{"compound": "LaAu", "space_group": "#63", "system": "-0.5% (001) biaxial strain", "method": "r²SCAN", "lowest optical phonon frequency at Γ (imaginary shown as negative) [1/cm]": 61.02}
{"compound": "C15 CaPd2", "space_group": "Fd-3m", "method": "PBEsol", "volume per atom [Å³ per atom]": 18.3}
{"compound": "ilmenite-type sodium niobate", "method": "PBE", "calculated Eg^dir [eV]": 4.149, "lab value": "NaNbO3 (Pbcm): smallest direct gap 4.45 eV (295 K, spectroscopic ellipsometry)"}
{"compound": "K₄Cl₃Br", "space_group": "#47", "system": "+2.4% (010) biaxial strain", "method": "PET-MAD-S 1.6 (machine-learned potential)", "volume per atom [Å³ per atom]": 28.8}
{"compound": "TaWS₄", "space_group": "#187", "system": "+3% (0001) biaxial strain", "method": "LDA", "density of electronic states g(E) within roughly 0.2 eV on either side of the Fermi level [states/eV per atom]": 0.412, "strain energy Es [meV atom⁻¹]": 28.27, "direction-averaged in-plane stress σip (positive for tension) [GPa]": 8.279}
{"compound": "Ru₂GeSi", "space_group": "#123", "method": "PBEsol", "remark": "doubtful: it includes the strain energy of another functional's geometry", "enthalpy of formation [eV/atom]": -0.47}
{"compound": "TlZnLaMoO6", "space_group": "F-43m", "method": "PBE", "volume per atom [Å³ per atom]": 13.0}
{"compound": "In₂GaP₂As", "space_group": "#119", "method": "LDA", "c33 [GPa]": 106.1, "c44 [GPa]": 46.02, "Poisson's ratio (Voigt–Reuss–Hill average)": 0.284, "Vickers hardness (empirical model) [GPa]": 5.457, "longitudinal wave speed cL in a polycrystal [km s⁻¹]": 4.871, "aggregate shear-wave velocity VS [km s⁻¹]": 2.676}
{"compound": "GaCoO₃", "space_group": "#221", "method": "LDA", "density of electronic states g(E) within roughly 0.2 eV on either side of the Fermi level [states/eV per atom]": 0.705, "near-EF spin polarization [%]": -61.56}
{"compound": "SrBaTi₂O₆", "space_group": "#225", "method": "PBE", "enthalpy of formation [eV/atom]": -3.14}
{"compound": "Na₄RuIrO₆", "space_group": "#5", "system": "uniaxially strained by +1% along [100]", "method": "MACE-MPA-0+D3(BJ) (machine-learned potential)", "strain energy Es [meV atom⁻¹]": 0.514, "uniaxial tensile stress (negative in compression) [GPa]": 1.448}
{"compound": "MnP-type NiSi", "space_group": "Pnma", "system": "-1.2% uniaxial strain along [001]", "method": "PBE", "maximum first-shell bond length around nickel [angstrom]": 2.684, "mean lateral strain ε_lat [%]": 0.407}
{"compound": "Ta₃NbO₁₀", "space_group": "#6", "system": "-2.4% (001) biaxial strain", "method": "PBEsol", "volume per atom [Å³ per atom]": 13.5}
{"compound": "Li2RhGa", "space_group": "F-43m", "method": "SevenNet-l3i5 (machine-learned potential)", "lowest optical phonon frequency at Γ (imaginary shown as negative) [1/cm]": 161.1}
{"compound": "GeAs₂S₂Te₂", "space_group": "#44", "method": "LDA", "calculated bandgap energy [eV]": 0.00}
{"compound": "GeSi₅", "space_group": "#12", "system": "uniaxially strained by -2% along [010]", "method": "HSE06", "calculated Eg^dir [eV]": 1.226}
{"compound": "Li₂TaAsO₆", "space_group": "#83", "method": "MS2", "remark": "doubtful", "mh* (harmonic average over directions) [m_0]": 1.778}
{"compound": "GaAl₃As₄", "space_group": "#38", "system": "uniaxially strained by +3% along [100]", "method": "CHGNet 0.3.0 (machine-learned potential)", "strain energy Es [meV atom⁻¹]": 1.084, "uniaxial tensile stress (negative in compression) [GPa]": 0.611}
{"compound": "Sn₂GeSiO₈", "space_group": "#65", "system": "uniaxially strained by -2.4% along [001]", "method": "HSE06@PBE", "calculated bandgap energy [eV]": 3.44}
{"compound": "KCuO", "space_group": "#139", "method": "MACE-MPA-0+D3(BJ) (machine-learned potential)", "enthalpy of formation [eV/atom]": -1.07}
{"compound": "Sn₂ZrTiO₆", "space_group": "#123", "method": "PBEsol", "volume per atom [Å³ per atom]": 13.0}
{"compound": "GeSiC₂", "space_group": "#160", "system": "+1% (112̄0) biaxial strain", "method": "optB88-vdW", "strain energy Es [meV atom⁻¹]": 3.339, "direction-averaged in-plane stress σip (positive for tension) [GPa]": 4.637}
{"compound": "SrV₄O₁₁", "space_group": "#166", "method": "r²SCAN", "total magnetic moment per atom [Bohr magnetons per atom]": 0.00}
{"compound": "Ba₃ZrSn₂O₉", "space_group": "#47", "system": "cell parameters taken from Pb₃ZrSn₂O₉", "method": "PBEsol", "remark": "doubtful", "mh* (harmonic average over directions) [m_0]": 1.414}